Calculated properties

DFT (r2SCAN) predicts that the (100) WZr₂Ge₂ surface (space group P4/mbm) (13.6-Å-thick slab) has a density of states within about 0.2 eV of the Fermi energy of 0.614 states/eV per atom.

DFT (r2SCAN) predicts that a (100)-oriented slab of SnNiSc (film thickness ~10 Å) has a density of states within about 0.2 eV of the Fermi energy of 0.475 states/eV per atom.

HSE03 gives the (110) surface of Ti2TaIr (space group P4/mmm) (8.7 Å film) a density of states within about 0.2 eV of the Fermi energy of 0.664 states/eV per atom.

BEEF-vdW gives the (100) Co₅Ti surface (space group Cmmm) (3.5-Å-thick slab) (remark: doubtful) a density of states within about 0.2 eV of the Fermi energy of 1.195 states/eV per atom, a DOS spin polarization near EF of -57.96 % and a maximum spin magnetic moment on a single atom of 1.664 Bohr magnetons.

hybrid DFT (HSE06) predicts that the (001) Sc₅PS₄ surface (space group Immm) (9.1-Å-thick slab) has a density of states within about 0.2 eV of the Fermi energy of 0.488 states/eV per atom.

DFT (r2SCAN) predicts that the (100) Pt₄BaSi₄ surface (space group I4/m) (8.4-Å-thick slab) has a density of states within about 0.2 eV of the Fermi energy of 0.319 states/eV per atom.

DFT (r2SCAN) gives Mg₂BaSi₂ (space group I4/mmm) a density of states within about 0.2 eV of the Fermi energy of 0.170 states/eV per atom.

DFT (r2SCAN) predicts that YGe (space group I4₁/amd) has a density of states within about 0.2 eV of the Fermi energy of 0.661 states/eV per atom.

DFT-PBEsol gives the (100) surface of Fe2CoPdNi2 (space group C2/m) (3.8 Å film) a density of states within about 0.2 eV of the Fermi energy of 1.314 states/eV per atom, a DOS spin polarization near EF of -75.84 % and a maximum spin magnetic moment on a single atom of 2.975 Bohr magnetons.

optPBE-vdW gives AuLa₅ (space group P4/mmm) a density of states within about 0.2 eV of the Fermi energy of 1.540 states/eV per atom.

DFT (r2SCAN) gives the (001) Ru₆WTi₅ surface (space group Immm) (6.5-Å-thick slab) (remark: doubtful) a density of states within about 0.2 eV of the Fermi energy of 0.732 states/eV per atom.

DFT (r2SCAN) gives Ti₂HfO (space group Cmmm) a density of states within about 0.2 eV of the Fermi energy of 0.472 states/eV per atom and an average vF of 3.643 10⁵ m/s.

DFT-PBEsol gives the (101) scheelite-type samarium vanadate surface (9.3-Å-thick slab) a density of states within about 0.2 eV of the Fermi energy of 1.152 states/eV per atom, a DOS spin polarization near EF of 100 % and a maximum spin magnetic moment on a single atom of 4.929 Bohr magnetons.

mBEEF predicts that the (10-10) InAu₃Sc₂ surface (space group P-3m1) (12.3-Å-thick slab) has a density of states within about 0.2 eV of the Fermi energy of 0.503 states/eV per atom.

DFT (r2SCAN) gives the (100) AlTa₄Ge surface (space group I422) (9.4-Å-thick slab) a density of states within about 0.2 eV of the Fermi energy of 0.718 states/eV per atom.

Experiment gives Pd3Mn (I4/mmm) an ordered moment of 4 μB (powder, for Mn, neutron diffraction). DFT-PBEsol predicts that L12 Pd₃Mn has a density of states within about 0.2 eV of the Fermi energy of 1.073 states/eV per atom, a DOS spin polarization near EF of 3.59 % and a maximum spin magnetic moment on a single atom of 3.896 Bohr magnetons.

DFT-PBEsol predicts that CoIr₅ (space group P-62m) (remark: not the ground state) has a density of states within about 0.2 eV of the Fermi energy of 1.292 states/eV per atom, a DOS spin polarization near EF of 1.27 %, a maximum spin magnetic moment on a single atom of 1.376 Bohr magnetons, a Hill-averaged shear modulus GH of 143.9 GPa, a Young's modulus E in the Hill approximation of 379.5 GPa and a c11 of 586.7 GPa.

MS0 gives the (010) In₂Te surface (space group Cmcm) (12.9-Å-thick slab) a density of states within about 0.2 eV of the Fermi energy of 0.360 states/eV per atom.

DFT (r2SCAN) gives a (010)-oriented slab of Bi₅Sb₇ (film thickness ca. 13 Å, Miller–Bravais indices {11-20} in the hexagonal parent, Sn substitution at the outermost Sb positions) a density of states within about 0.2 eV of the Fermi energy of 0.346 states/eV per atom.

DFT-PBEsol gives the (100) surface of Ta2NbW5 (space group I4/mmm) (9.0 Å film) (remark: doubtful) a density of states within about 0.2 eV of the Fermi energy of 0.698 states/eV per atom.

MS0 gives Au₅Pd₄ (space group I4/mmm) a density of states within about 0.2 eV of the Fermi energy of 0.611 states/eV per atom.

BEEF-vdW predicts that the (001) MnCu₄Te₄ surface (space group I-42m) (17.7-Å-thick slab) has a density of states within about 0.2 eV of the Fermi energy of 0.472 states/eV per atom, a DOS spin polarization near EF of 43.70 % and a maximum spin magnetic moment on a single atom of 3.573 Bohr magnetons.

hybrid DFT (HSE06) predicts that the (110) Ni₄Rh surface (space group I4/mmm) (7.2-Å-thick slab) (remark: doubtful: the run may have ended in a false, metastable or unconverged electronic or spin state) has a density of states within about 0.2 eV of the Fermi energy of 0.306 states/eV per atom, a DOS spin polarization near EF of -31.54 % and a maximum spin magnetic moment on a single atom of 1.194 Bohr magnetons.

DFT-PBEsol gives the (11-20) CuYSi surface (space group P-6m2) (4.1-Å-thick slab) a density of states within about 0.2 eV of the Fermi energy of 0.895 states/eV per atom.

HSEsol predicts that the (110) Ga₂PdRu surface (space group P4/mmm) (10.8-Å-thick slab) (remark: doubtful) has a density of states within about 0.2 eV of the Fermi energy of 0.328 states/eV per atom.

SOGGA gives half-Heusler PtYbSb a density of states within about 0.2 eV of the Fermi energy of 0.722 states/eV per atom and an average vF of 4.658 10⁵ m/s.

r2SCAN+SOC predicts that the (100) InAgAu surface (space group I4mm) (10.7-Å-thick slab) has a density of states within about 0.2 eV of the Fermi energy of 0.297 states/eV per atom.

optB88-vdW predicts that the (100) surface of Nb2MoGa2 (space group P4/mbm) (13.5 Å film) has a density of states within about 0.2 eV of the Fermi energy of 0.669 states/eV per atom.

DFT (r2SCAN) predicts that NiHf₂Ge₂ (space group C2/m) has a density of states within about 0.2 eV of the Fermi energy of 0.475 states/eV per atom.

HISS gives the (11-20) AlTi₄C₂S surface (space group P-6m2) (6.2-Å-thick slab) a density of states within about 0.2 eV of the Fermi energy of 0.294 states/eV per atom.

r2SCAN+rVV10 gives the (010) surface of Ni8ZnSi2 (space group Immm) (9.3 Å film) a density of states within about 0.2 eV of the Fermi energy of 0.910 states/eV per atom.

DFT-PBEsol predicts that a (11-20)-oriented slab of CuCo₃ (~7 Å slab cut parallel to {110} of the cubic parent structure, with Pd occupying the outermost Cu sites) has a density of states within about 0.2 eV of the Fermi energy of 1.032 states/eV per atom, a DOS spin polarization near EF of -73.77 % and a maximum spin magnetic moment on a single atom of 1.891 Bohr magnetons.